Calculated properties

Compound & Symmetry & System & Functional & Result & experiment \\
\hline
FeB-type titanium monosilicide & - & Ge$_\text{Si}$ center, 25% Ge-doped & PBEsol & a 6.507 Å; b lattice parameter 3.647 Å; c lattice constant 4.994 Å; average distance from the impurity site to the 9 nearest atoms 2.601 Å; volume change per atom 1.868 % & - \\
tetragonal BaSrZrSnO$_{6}$ & I4/mmm, no. 139 & - & r²SCAN & average volume per atom 14.2 Å^3/atom & - \\
hexagonal YLiSi(10$\bar{1}$0) surface & P$\bar{6}$2m, no. 189 & film thickness 12.0 Å & PBEsol & vacuum work function 2.95 eV & - \\
Ag (silver) & - & - & PET-OMat-S (machine-learned potential) & average volume per atom 17.9 Å^3/atom & volume = 17.05 Å³/atom (293 K, diffraction) \\
tetragonal BaCdPF(100) surface & P4/nmm, no. 129 & film thickness 6.6 Å & PBE & calculated E$_{g}$^dir 0.948 eV & - \\
trigonal MoP (molybdenum phosphide) & P3m1, no. 156 & neutral P$_\text{i}$ center, supercell size: 36 atoms & AM05 & mean density of states in a window of roughly ±0.4 eV centred on E$_{F}$ 0.423 states/eV per atom & - \\
trigonal Hf$_{2}$TeSe$_{3}$ & P$\bar{3}$m1, no. 164 & - & rev-vdW-DF2 & average volume per atom 26.9 Å^3/atom & - \\
orthorhombic BaSrTiMnO$_{6}$ & Pmmm, no. 47 & - & PBEsol & mean Ba–neighbor distance (12 nearest neighbors) 2.766 Å & - \\